Simulation summary

According to MACE-MPA-0 (machine-learned potential), diplatinum silicide (Pt₂Si) (I4/mmm) ((110)-plane biaxial strain: +2.4%) (remark: doubtful) has a lowest optical phonon frequency at Γ (imaginary shown as negative) of 130.5 cm⁻¹.
At the LAK level, HfMoS₄ (Pm) (at the lattice parameters of WMoS₄) shows a DOS within ~0.2 eV of EF of 0.408 states/eV per atom.
According to SCAN, PdCrO₂ (C2/m) has a DOS within ~0.4 eV of EF of 0.153 states/eV per atom and a maximum local spin moment of 2.768 μB. In the lab, PdCrO2 (R-3m) shows an ordered moment of 2.2 μB (for Cr, at 2 K, by neutron diffraction, on a single crystal).
According to GGA-PBEsol, ZnAl (Cm) (biaxially strained by +1% in the (001) plane, cell otherwise fixed) has a calculated energy gap of 0.0 eV.
At the GGA-PBEsol level, a 2D sheet of ordered ZrS₀.₅SeTe₀.₅ (in-plane εxx = εyy = -1%) (remark: doubtful) shows a DOS within ~0.2 eV of EF of 0.164 states/eV per atom.
According to DFT-LDA, RbAgF₃ (Pm3̄m) (uniaxial strain ∥ [111]: +1%, transverse dimensions constant) has a lowest optical phonon frequency at Γ (imaginary shown as negative) of 69.75 cm⁻¹.
According to GGA-PBEsol, HfVSe₄ (R3̄m) has a total magnetic moment per atom of 0.3 Bohr magnetons per atom.
At the r²SCAN level, ordered GeS₀.₂₅Se₁.₇₅ (C2) shows an E_f of -0.3 eV atom⁻¹.
At the WC level, 2H-Si₀.₅Ge₀.₅ shows a volume per atom of 22 Å³ per atom.
At the PET-OMAD-S (machine-learned potential) level, Cd₃PSb (Cmme) shows an E_f of 0.1 eV atom⁻¹.
According to GGA-PBEsol, GeSb2Se4 (R-3m) (-0.75% biaxial strain in the (0001) plane) has a unit-cell edge length a of 3.827 Å, a c-axis lattice parameter of 38.68 Å, a D_calc of 6.418 g/cc, an avg. NN distance rNN of 2.744 Å, a shortest Sb–X distance (X in the first shell) of 2.800 Å and a first-shell Sb bond distance (max.) of 2.800 Å.
At the DFT-LDA level, Fe₂PtPd₃Ni₆ (Pmm2) shows a total magnetic moment per atom of 0.9 Bohr magnetons per atom.
According to GGA-PBE, ordered PbTe₀.₂₅Se₀.₇₅ (Pm3̄m) (-1.2% uniaxial strain parallel to [111]) (remark: without LO-TO splitting) has a maximum zone-center phonon frequency (no LO-TO splitting) of 98 cm⁻¹.
According to PBE0+D4+SOC, selenium (Se) (P3₁21) has a calculated Eg (direct) of 1.484 eV. In experiments on Se (P3121), the smallest direct gap is 1.95 eV (at an unstated temperature).
At the MACE-MPA-0 (machine-learned potential) level, Li₄In₂GaBi (R3̄m) shows an elastic tensor component C44 of 9.54 GPa.
According to PBE+D4, Ga₃AsSb₂ (P3m1) ((0001)-plane biaxial strain: +2%) has a DOS within ~0.2 eV of EF of 0.041 states/eV per atom.
At the SevenNet-l3i5 (machine-learned potential) level, TiMoN₂ (P6₃/mmc) (at 16 gigapascals) (remark: without LO-TO splitting) shows a maximum zone-center phonon frequency (no LO-TO splitting) of 649 cm⁻¹.
At the GGA-PBEsol level, ScGaN2 (Imma) shows a D_calc of 5.721 g/cc, an avg. NN distance rNN of 2.146 Å, a unit-cell edge length a of 6.210 Å, a cell parameter along the b axis of 8.676 Å and a c-axis lattice parameter of 6.150 Å.
According to GGA-PBE, ordered W₀.₁₂₅Mo₀.₈₇₅N (P2/m) ((100)-plane biaxial strain: -0.5%) has a volume per atom of 10 Å³ per atom.
According to GGA-PBEsol, vanadium oxyphosphate (VPO₅) (C2/m) (shear strain of +4.5% between the [010] and [100] directions) (remark: doubtful) has an average electron effective mass of 3.59 m_e.
At the PBE+D3(BJ) level, ordered In₀.₂₅Ga₀.₇₅Se₀.₇₅S₀.₂₅ (P3m1) (at 2 gigapascals) shows a calculated Eg (direct) of 0.700 eV.
According to PET-MAD-S 1.6 (machine-learned potential), hafnium disulphide (HfS₂) (Pa3̄) has a lowest optical phonon frequency at Γ (imaginary shown as negative) of -54.83 cm⁻¹.
At the rigid-ion Morse (force field) level, TiGeSi₂O₈ (Immm) ((100)-plane biaxial strain: +2%) shows an elastic strain energy of 9.543 meV atom⁻¹ and an average in-plane normal stress (+ tensile, − compressive) of 7.913 GPa.
At the GGA-PBE level, ordered Sn₀.₅Ge₀.₅Te (R3̄m) (shear strain of +2.25% between the [11̄00] and [0001] directions) shows a calculated energy gap of 0.2 eV.